DFT results

BaF₆Sn [#225], under biaxial strain of -0.8% in the (001) plane by PBEsol+D3 => cell volume per atom 23.2 Å^3/atom
InGa2N3 [Imm2], +1% biaxial strain in the (100) plane by PET-MAD-S 1.6 (machine-learned potential) => cell volume per atom 12.8 Å^3/atom
IrRh [#166] by SCAN => cell volume per atom 13.5 Å^3/atom
Ba₂GaNbO₆ [#225] by r2SCAN+D3(BJ)-ATM => cell volume per atom 13.0 Å^3/atom
Cu3Sn [I4/mmm] by TM => cell volume per atom 13.7 Å^3/atom [experiment: Cu3Sn (Cmcm): volume = 14.29 Å³/atom (293 K, diffraction)]
Be₃Cd₅S₈ [#160] by PET-MAD-S 1.6 (machine-learned potential) => cell volume per atom 21.0 Å^3/atom
CoRuY₄ [#97] by HSE03 => cell volume per atom 23.9 Å^3/atom
Cu₂PbS₄Zn [#121] by DFT (r2SCAN) => cell volume per atom 20.7 Å^3/atom